First-principles data

compound	space group	system	functional	remark	result	measured
GaN	P6₃/mmc	-	PET-OMAD-S+D3(BJ) (machine-learned potential)	-	volume 9.4 Å³ per atom	GaN (P63mc): volume 11.52 Å³/atom (diffraction)
ordered Rb₀.₆Na₀.₄Br	I4/mmm	at 8 GPa	r2SCAN0	-	theoretical band gap 6.79 eV	-
ScTaPb₂Ge₂	C2	+4.5% isotropic strain within the (100) plane	GGA-PBEsol	-	density of states within about 0.2 eV of the Fermi level 0.491 states/eV per atom	-
PdAuAl₄	R3̄m	at 7.5 GPa	GGA-PBE	-	lattice constant a 4.156 Å; lattice constant c 20.50 Å; density 6.685 g/cm³; mean distance to the nearest neighbour 2.518 Å	-
Ir₂TlPb₂	P3̄m1	[0001] axis strained by +2.4%, remaining dimensions unchanged	r²SCAN	doubtful: it includes the strain energy of another functional's geometry	energy relative to the unstrained cell -0.777 meV/atom	-
ordered InP₀.₈₇₅As₀.₁₂₅	Cm	-	GGA-PBEsol	doubtful	mean electron mass 0.21 electron masses	-
SnPtS₂Se₂	-	sheet, biaxial strain ε∥ = +2.4%	HSEsol	doubtful	ionization potential 6.74 eV	-
Fe₄Co₃Ni	I4/mmm	-	GGA-PBE	-	elastic constant C13 173.0 GPa; elastic constant C33 217.5 GPa; elastic constant C44 129.4 GPa; largest spin moment on one atom 2.790 μB; Poisson's ratio (Hill average) 0.345; longitudinal speed of sound in a polycrystal 5.777 km/s	-
AgGaOSe	Pmm2	at 2 GPa	r2SCAN+D4	-	theoretical band gap 0.00 eV	-
PbZnTe₂	P6̄m2	-	HSE06@PBE	-	theoretical band gap 0.67 eV	-
demicheleite-(I) (BiSI)	-	uniaxial strain ε = +1.5% along [010]	PBE+D3(BJ)	-	energy relative to the unstrained cell 0.879 meV/atom; uniaxial stress, positive in tension 0.623 GPa	-
wurtzite CdS	P6₃mc	+2% isotropic strain within the (101̄0) plane	GGA-PBEsol	without LO-TO splitting	top optical phonon 287 cm⁻¹	CdS (F-43m): highest zone-centre phonon 246 cm⁻¹ (film, 4.1 nm, 100 K, in situ resonant Raman)
TaMoSe2Te2	P-6m2	+2.4% biaxial strain in the (0001) plane	SCAN	-	theoretical band gap 0.00 eV	-
C15 CeMg2	Fd-3m	-	GGA-PBEsol	-	volume 25.6 Å³ per atom	-
Pb₄SnSe₅	I4/mmm	-	GFN1-xTB (tight binding)	-	elastic constant C44 15.86 GPa; Poisson's ratio (Hill average) 0.295; longitudinal speed of sound in a polycrystal 4.249 km/s; transverse speed of sound in a polycrystal 2.290 km/s; elastic Debye temperature 259.5 K	-
SnSiO4	I41/a	-	GGA-PBEsol	without LO-TO splitting	top optical phonon 885 cm⁻¹	-